DFT results

When Co$_4$RhNiAl$_6$ [Imm2, no. 44] (uniaxial strain ε = +1% along [001]) is calculated with r2SCAN, the magnetization M is 0.19 μB/atom.

We ran HSE06 on Ca$_2$OsBiO$_6$ [R$\bar{3}$, no. 148] ((0001)-plane biaxial strain: -1%) and found that its magnetization M is 0.30 μB/atom.

We ran PBEsol on CrRuP [Pnma, no. 62] ((001)-plane biaxial strain: +1.6%) and found that its magnetization M is 0.00 μB/atom.

When Mn$_2$NiAl$_3$ [P4/mmm, no. 123] is calculated with rev-vdW-DF2+SOC, the magnetization M is 0.76 μB/atom.

When PuOs2Ge2 [I4/mmm] is calculated with optB86b-vdW, the magnetization M is 1.01 μB/atom.

When HfFePd6 [P4/mmm] (-0.8% biaxial strain in the (001) plane) is calculated with rMS-RPBEl, the magnetization M is 0.56 μB/atom.

We ran mTASK on MnPd4Pt [C2/m] (+3% biaxial strain in the (001) plane, other dimensions held) and found that its magnetization M is 0.00 μB/atom.

We ran r2SCAN on Fe$_3$In$_2$B$_2$ [Cmmm, no. 65] (ferromagnetic) and found that its magnetization M is 0.78 μB/atom.

When ZrTaV2O6 [R3] is calculated with r2SCAN, the magnetization M is 0.50 μB/atom.

When Cr$_3$Al$_2$B$_2$ [Cmmm, no. 65] is calculated with MVS (remark: not the ground state), the magnetization M is 0.53 μB/atom.

When Cr$_2$OSeBr$_2$ [Pmmn, no. 59] (external pressure of 1 GPa) is calculated with HISS, the magnetization M is 1.00 μB/atom.

We ran r²SCAN-L on PuSi3 [P4/mmm] and found that its magnetization M is 0.00 μB/atom.

When Rh4CoAl5 [P4/mmm] is calculated with HSE06, the magnetization M is 0.11 μB/atom.

When Ba$_2$PrRuO$_6$ [P4/mmm, no. 123] (P4/mmm ordering, 67% unlike pairs) is calculated with PBEsol, the magnetization M is 0.27 μB/atom.

We ran r2SCAN on CeZnGe [P6$_3$/mmc, no. 194] and found that its magnetization M is 0.49 μB/atom.

Experimentally, TiNiO3 (R-3) has a saturation moment per atom of 0.446 μB (in a saturating field, 1.5 K, pulsed-field magnetisation). When TiNiO3 [R3c] is calculated with MGGAC (remark: not the ground state), the magnetization M is 0.40 μB/atom.

We ran HSE06 on CrIr3 [Pm-3m] (+2.25% shear strain between [110] and [001]) and found that its magnetization M is 0.38 μB/atom.

We ran PBEsol on CuCoAl [P-62m] and found that its magnetization M is 0.19 μB/atom.

Experimentally, UCu2Si2 (I4/mmm) has a net moment of 0.35 μB/atom (at 2 K, by magnetisation measurements, on a single crystal). When UCu2Si2 [I4/mmm] is calculated with HSE12, the magnetization M is 0.01 μB/atom.

When CaMgCo2Si2 [P-3m1] (at 3 GPa) is calculated with r2SCAN, the magnetization M is 0.17 μB/atom.

We ran PBEsol on TaFe$_6$Zn [P4/mmm, no. 123] and found that its magnetization M is 1.49 μB/atom.

We ran PBEsol+SOC on Mn$_2$Fe$_3$Al$_4$ [P$\bar{3}$m1, no. 164] (external pressure of 12 GPa) and found that its magnetization M is 1.06 μB/atom.

We ran PBEsol on Cu$_2$NiO$_2$ [C2/c, no. 15] (parallel (FM) spin order) and found that its magnetization M is 0.40 μB/atom.

When VBr2I [Ama2] (spins parallel) is calculated with LDA, the magnetization M is 0.45 μB/atom.